Hf3TiNi2Si4 (Cm) by DFT (r2SCAN) -> volume 15.0 Å³ per atom
LiV2H4 (C2/m), treated as non-magnetic by DFT (r2SCAN) -> volume 7.3 Å³ per atom
Th3O2Te3Cl2 (P2_1/m) by r2SCAN+rVV10 -> volume 24.7 Å³ per atom
Ag2TeSeS2 (Cc) by HSEsol -> volume 23.5 Å³ per atom
ZnCo3O4 (Pmn2_1) by DFT (r2SCAN) -> volume 11.7 Å³ per atom
potassium germanium trichloride (P2_12_12_1) by r2SCAN+rVV10 -> volume 26.9 Å³ per atom
LuRhSn (Pnma) by DFT (r2SCAN) -> volume 20.2 Å³ per atom
Ta4BeB7 (P-6m2) by DFT (r2SCAN) -> volume 9.3 Å³ per atom
CsSrBi (P4/nmm) by DFT-PBE -> volume 51.4 Å³ per atom
Hg2ReO4(OH) (P-1) by r2SCAN+rVV10 -> volume 16.4 Å³ per atom
Rb2Zn3S4 (Ibam) by hybrid DFT (HSE06) -> volume 24.6 Å³ per atom
Y2Co9Ni6Cu2 (C2/m) by DFT (r2SCAN) -> volume 12.6 Å³ per atom
InBr (Fm-3m) by DFT (r2SCAN) -> volume 36.4 Å³ per atom; vs measured: InBr (Cmcm): volume 32.67 Å³/atom (diffraction)
Ru3Ge3As4 (Im-3m) by DFT (r2SCAN) -> volume 16.4 Å³ per atom
TlCuHfS3 (Cmcm) by DFT (r2SCAN) -> volume 21.5 Å³ per atom
CaAlSiF (P4/nmm) by DFT (r2SCAN) -> volume 17.7 Å³ per atom
Cr3Si-type Ti3Hg by DFT-PBE -> volume 17.5 Å³ per atom; vs measured: volume 17.44 Å³/atom (diffraction)
aluminum metaborate (C2/c) by DFT-PBE -> volume 12.6 Å³ per atom
Ti3Nb2Ni9In5 (C2) by DFT (r2SCAN) -> volume 14.7 Å³ per atom
HgPtSe3 (R-3) by r2SCAN+rVV10 -> volume 23.0 Å³ per atom
K3Cu3PN (R3m) by HSEsol -> volume 20.9 Å³ per atom
K2AgPdF6 (I4/m) by DFT (r2SCAN) -> volume 15.6 Å³ per atom
Ti3N3IBr2 (Pmmn), treated as non-magnetic by r2SCAN+rVV10 -> volume 19.2 Å³ per atom
La2Ni2Br (P-6m2) by DFT-PBE -> volume 25.0 Å³ per atom